Simulation summary

Q: What does SCAN+rVV10 give for hexagonal CeHI2 (P6_3/mmc)?
A: The density of states within about 0.2 eV of the Fermi energy is 1.538 states/eV per atom, the spin polarization ratio near the Fermi energy is 100 % and the highest spin moment of any atom is 0.957 Bohr magnetons.

Task: estimate the MACE-MPA-0 (machine-learned potential) result for rhombohedral NaAlSe2 (R-3m).
Answer: average volume per atom 21.1 Å³/atom
In the lab, NaAlSe2 (C2/c) shows a volume of 24.88 Å³/atom (diffraction).

Q: What does N12-SX give for tetragonal Be2ZnHgS4 (P-42m) (+1% (001) biaxial strain)?
A: The calculated bandgap energy is 3.05 eV.

Task: estimate the DFT-HSE06 result for monoclinic ZrTaV10 (C2/m) (remark: doubtful: it includes the strain energy of another functional's geometry).
Answer: heat of formation 0.11 eV/atom

Q: What does DFT-HSE06 give for wurtzite cadmium sulfide (P6_3mc) (+2% uniaxial strain parallel to [0001])?
A: The calculated bandgap energy is 2.14 eV.
In experiments on unstrained CdS (P63mc), the band gap is 2.58 eV (at 1.3 K).

Q: What does DFT-HSE06 give for hexagonal TiAg3 (P6_3/mmc) (under biaxial strain of +2% in the (0001) plane, other dimensions fixed)?
A: The magnetization M is 0.53 μB per atom.

Task: estimate the r2SCAN+D3(BJ)-ATM result for tetragonal RhPd5 (P4/mmm) (-2% (100) biaxial strain).
Answer: average volume per atom 14.4 Å³/atom

Task: estimate the SevenNet-l3i5+D3(BJ) (machine-learned potential) result for trigonal HfN2O6F2 (P-3m1) (remark: doubtful: it relaxed to a cell whose proportions differ from the given one's by over 8%).
Answer: heat of formation -1.09 eV/atom

Q: What does PET-OMAD-S (machine-learned potential) give for tetragonal AlPS4 (aluminum thiophosphate) (I-4)?
A: The C44 is 26.11 GPa, the ν_VRH is 0.234, the speed of sound (longitudinal, polycrystalline) is 4.389 km s⁻¹, the polycrystalline shear wave velocity is 2.588 km s⁻¹ and the Debye temperature ΘD from the average sound velocity is 304.6 K.

Task: estimate the DFT (LDA) result for orthorhombic CrAu5 (Cmmm) (-2.25% (001) biaxial strain).
Answer: magnetization M 0.00 μB per atom

Task: estimate the DFT-PBEsol result for tetragonal Rb2Na2SeTe (P4mm).
Answer: effective mass of electrons 0.22 m_e

Q: What does PET-OMat-S (machine-learned potential) give for Ag4CaAs2 (R-3m) (remark: without LO-TO splitting)?
A: The highest optical phonon frequency at Γ is 173 1/cm.

Task: estimate the DFT-PBEsol result for trigonal YCu3P2 (P-3m1) (remark: without LO-TO splitting).
Answer: highest optical phonon frequency at Γ 307 1/cm

Task: estimate the DFT-r2SCAN result for orthorhombic GaAlAsSb (Pmm2).
Answer: bulk modulus 63 GPa

Q: What does r2SCAN+D3(BJ) give for triclinic KB3S5 (P1) (+2.4% uniaxial strain parallel to [010])?
A: The elastic strain energy is 4.658 meV per atom and the uniaxial tensile stress (negative in compression) is 3.105 GPa.

Q: What does r2SCAN+D3(BJ)-ATM give for CaSnO3 (R-3) (-1% biaxial strain in the (0001) plane)?
A: The calculated direct band gap is 4.227 eV.

Task: estimate the DFT-PBEsol result for monoclinic Ba2CuNiO4 (C2/m) (-2% (001) biaxial strain).
Answer: average volume per atom 15.1 Å³/atom

Task: estimate the DFT-r2SCAN result for tetragonal Pd4GeSi (P4/mmm).
Answer: c-axis resistivity scaling figure of merit (ρ0λ) 6.873 10⁻¹⁶ Ω m²

Q: What does PET-MAD-S 1.6 (machine-learned potential) give for tetragonal Hg4S2SeTe (P-4m2)?
A: The isotropic shear modulus μ (Hill approximation) is 13.82 GPa, the aggregate Young's modulus Y (VRH) is 37.82 GPa, the C11 is 73.42 GPa, the C12 is 28.25 GPa, the C13 is 42.82 GPa and the C33 is 56.61 GPa.

Q: What does PET-OMat-S (machine-learned potential) give for monoclinic SrV2O6 (strontium metavanadate) (C2/m) (at the lattice parameters of BaV2O6) (remark: without LO-TO splitting)?
A: The highest optical phonon frequency at Γ is 928 1/cm.

Q: What does optB88-vdW give for WAg2Cu (Pmmm)?
A: The heat of formation is 0.57 eV/atom.

Task: estimate the DFT-PBEsol result for hexagonal Y3RhIn2Al3 (P-62m).
Answer: heat of formation -0.68 eV/atom

Q: What does DFT-r2SCAN give for rhombohedral Zr2AlC (R-3m)?
A: The average volume per atom is 17.3 Å³/atom.

Q: What does DFT (LDA) give for monoclinic V2CP2 (C2/m)?
A: The average volume per atom is 11.1 Å³/atom.